formula & space group & case & method & volume [Å3/atom] & expt. \\
\hline
tetragonal AgBa₂O₂Cl₂ & I4/mmm & - & r²SCAN+rVV10 & 21 & - \\
monoclinic Pd₄CaCs₇I₂₄ & Cm & - & HSEsol & 40 & - \\
Ti2CH & R-3m & - & r2SCAN meta-GGA & 10 & - \\
HfSnO4 & P2/c & - & HSE06 hybrid DFT & 12 & - \\
orthorhombic Ga₄Zn₄Sr₃ & Immm & - & r2SCAN meta-GGA & 23 & - \\
LiAsO3 & R3c & - & HSE06 hybrid DFT & 8 & LiAsO3 (R-3): volume = 9.48 Å³/atom (diffraction) \\
orthorhombic RhTbH₃ & Cmcm & - & r2SCAN meta-GGA & 10 & - \\
monoclinic Sb₄Te₅Se & P2/m & - & r²SCAN+rVV10 & 32 & - \\
orthorhombic OsZnO₄ & Cmmm & - & r2SCAN meta-GGA & 11 & - \\
Tm5Rh4Si10 & P4/mbm & - & r2SCAN meta-GGA & 17 & - \\
monoclinic SnCdK₂O₄ & P2/c & - & r²SCAN+rVV10 & 14 & - \\
rhombohedral In₇Zn₈BP₈S₈ & R3m & no spin & B3LYP & 23 & - \\
Bi3GeS6 & R-3 & - & HSEsol & 25 & - \\
monoclinic Ti₆Sr₂O₁₃ & C2/m & - & r²SCAN+U & 12 & volume = 12.38 Å³/atom (diffraction) \\
wurtzite-stannite HgCu₂GeS₄ & - & - & r2SCAN meta-GGA & 20 & HgCu2GeS4 (I-42m): volume = 19.84 Å³/atom (diffraction) \\
orthorhombic ZrHfAs & Pnnm & - & r2SCAN meta-GGA & 20 & - \\